With PBEsol, we obtain for ZrIr2Pd [P4/mmm] (on the lattice of ZrIr2Ni) (remark: without LO-TO splitting) a highest phonon wavenumber at q = 0 (without LO–TO splitting) of 247 1/cm. Calculations on AuSn2 [R-3m] with PBEsol yield a near-Fermi-level density of states (DOS, window half-width ≈ 0.2 eV) of 0.505 states/eV per atom and a mean Fermi speed of 9.478 10⁵ m/s. Calculations on InGaAsBi [P-4m2] with LAK (remark: doubtful: it includes the strain energy of another functional's geometry) yield a formation energy of -0.19 eV per atom. Calculations on SrCO₃ [Imm2] with HSE06 yield a volume per atom of 13.9 Å3/atom. Experiment gives SrCO3 (Pnma) a volume of 12.95 Å³/atom (diffraction). Calculations on BiGa₃SeTe₅ [Cm] with HISS yield a calculated smallest direct gap of 0.831 eV. Calculations on ZnCdTl₂F₆ [P4/mmm] with PBEsol yield a Hill shear modulus of 23.84 GPa, a Hill-averaged Young's modulus of 64.33 GPa, an elastic constant C11 of 119.9 GPa, an elastic constant C12 of 48.15 GPa and an elastic constant C13 of 46.70 GPa. Calculations on MoWTiTa [F-43m] with PBEsol (remark: without LO-TO splitting) yield a highest phonon wavenumber at q = 0 (without LO–TO splitting) of 267 1/cm. Calculations on Ag3Cu [I4/mmm] with r²SCAN+SOC yield a formation energy of 0.09 eV per atom. Calculations on VCsOBrCl₃ [P1] (-1% isotropic strain within the (100) plane) with N12-SX yield a calculated smallest direct gap of 2.161 eV. Calculations on β-Co₂As₂O₇ [C2/m] with PBEsol (remark: doubtful: it relaxed to a cell whose proportions differ from the given one's by over 8%) yield a ΘD (elastic) of 405.7 K. Calculations on Al₃CuBa [I4mm] with HSE06 (remark: doubtful: it includes the strain energy of another functional's geometry) yield a formation energy of -0.24 eV per atom. Calculations on ZnReNb₂ [P4/mmm] with PET-OMat-S (machine-learned potential) yield a formation energy of -0.08 eV per atom. With PET-OMat-S (machine-learned potential), we obtain for La2Ni8SiGe [Immm] a volume per atom of 14.6 Å3/atom. With r2SCAN, we obtain for BaCuAs2 [Cmcm] (-0.5% biaxial strain in the (001) plane) an a of 4.687 Å, a b of 16.97 Å, a unit-cell edge length c of 4.568 Å, a calculated density of 6.413 g/cm³, a mean nearest-neighbor separation of 2.737 Å and a shortest Cu–neighbor distance in the first coordination shell of 2.523 Å. With PBEsol, we obtain for Co₆WTa [P4/mmm] a volume per atom of 11.4 Å3/atom. With r2SCAN, we obtain for Zn₆Te₅Se [Cm] a me* of 0.13 m0. With rVV10, we obtain for Sn₂NbS₆ [R-3] a near-Fermi-level density of states (DOS, window half-width ≈ 0.2 eV) of 0.308 states/eV per atom, a Hill shear modulus of 19.91 GPa, a Hill-averaged Young's modulus of 50.64 GPa, an elastic constant C11 of 111.6 GPa, an elastic constant C12 of 34.56 GPa and an elastic constant C13 of 17.69 GPa. Calculations on Ca2HgZnSe4 [R3m] with PET-MAD-S 1.6 (machine-learned potential) yield a volume per atom of 30.6 Å3/atom. With LDA, we obtain for CsHBrI [Pm] a me* of 0.42 m0. With TASK, we obtain for AgNCO [P21/m] (+2% biaxial strain in the (001) plane) a calculated energy gap of 4.28 eV. With PBEsol, we obtain for ZnK₃F₆ [P-1] (-3% isotropic strain within the (001) plane) an E_strain of 3.029 meV per atom and an average of the two in-plane principal stresses (tension taken as positive) of -1.036 GPa. With r2SCAN, we obtain for SiC [P4₂/mnm] a formation energy of -0.28 eV per atom. When SiC (β, cubic, F-43m) is measured, the formation enthalpy is -65.3 kJ/mol (298 K). Calculations on Cu₁₀PtCo [C2/m] with r2SCAN yield a volume per atom of 11.9 Å3/atom. With revTPSS, we obtain for Sn₃IrLa [I4mm] a near-Fermi-level density of states (DOS, window half-width ≈ 0.2 eV) of 0.344 states/eV per atom. Calculations on Bi₂Na₂O₂SSe [P4mm] (ε_[001] = +1.5%, uniaxial) with DD-RSH-CAM yield a calculated energy gap of 1.94 eV. With PBEsol, we obtain for Ba₄AsSe₂Br [P2/m] a volume per atom of 35.8 Å3/atom. With PBEsol, we obtain for MoTiSi₂ [Pmm2] a near-Fermi-level density of states (DOS, window half-width ≈ 0.2 eV) of 0.463 states/eV per atom, a mean Fermi speed of 5.231 10⁵ m/s, a Hill shear modulus of 81.40 GPa, a Hill-averaged Young's modulus of 211.7 GPa, an unscreened plasma energy averaged over polarisation directions of 5.366 eV and a direction-averaged resistivity scaling figure of merit (ρ0λ) of 10.53 10⁻¹⁶ Ω m². With r2SCAN, we obtain for MoScN₃ [Cmcm] a lowest q = 0 optical phonon frequency ν_opt (minus sign if imaginary) of 81.25 1/cm. Calculations on 1T-MnSe₂ (+2.25% isotropic strain within the (0001) plane) with rVV10 yield a magnetization M of 1.00 Bohr magnetons per atom. In experiments on MnSe2 (P-3m1), the saturation moment per atom is 1.3 μB (monolayer, film, approximate, MBE-grown on GaSe-seeded GaAs). With PBEsol, we obtain for LuAlB2O6 [R-3] a lowest q = 0 optical phonon frequency ν_opt (minus sign if imaginary) of 136.1 1/cm, an ε∞ (isotropic average) of 3.432, a polarization-averaged long-wavelength refractive index of 1.853 and a Δn (ne − no) of -0.084. Calculations on CuPd₂Mg [Fm-3m] with MS0 yield a formation energy of -0.50 eV per atom. With PBEsol, we obtain for Zn₅Hg₂MgTe₈ [P3m1] a me* of 0.05 m0.